Computed values

## L21 InPt2Sc
r2SCAN results
atomic volume: 17.5 Å3/atom

## Ni3SiTa2 Laves phase
r2SCAN results
atomic volume: 12.8 Å3/atom

## LaSbSe (P4/nmm)
r²SCAN+rVV10 results
atomic volume: 27.9 Å3/atom

## tetragonal CuMg2Sb2 (I-42d, tetragonal)
r2SCAN results
atomic volume: 22.4 Å3/atom

## NiScThN3 (Imm2)
r²SCAN+rVV10 results
atomic volume: 12.4 Å3/atom

## orthorhombic barium zincate (Cmcm, orthorhombic)
r2SCAN results
atomic volume: 15.5 Å3/atom
experiment: BaZnO2 (P3121): volume = 16.84 Å³/atom (diffraction)

## wurtzite zinc selenide
r²SCAN+rVV10 results
atomic volume: 22.4 Å3/atom
experiment: volume = 22.39 Å³/atom (diffraction)

## ThNiGe (P63/mmc)
r2SCAN results
atomic volume: 20.0 Å3/atom

## cubic H4MgRh3 (Pm-3m, cubic)
r²SCAN+rVV10 results
atomic volume: 8.1 Å3/atom

## triclinic C6Sr2Th (P-1, triclinic)
r²SCAN+rVV10 results
atomic volume: 18.0 Å3/atom

## face-centered cubic lead
PBE results
atomic volume: 32.0 Å3/atom
experiment: volume = 30.32 Å³/atom (diffraction)

## hexagonal Br9Cs3Sc2 (P63/mmc, hexagonal)
r²SCAN+rVV10 results
atomic volume: 34.2 Å3/atom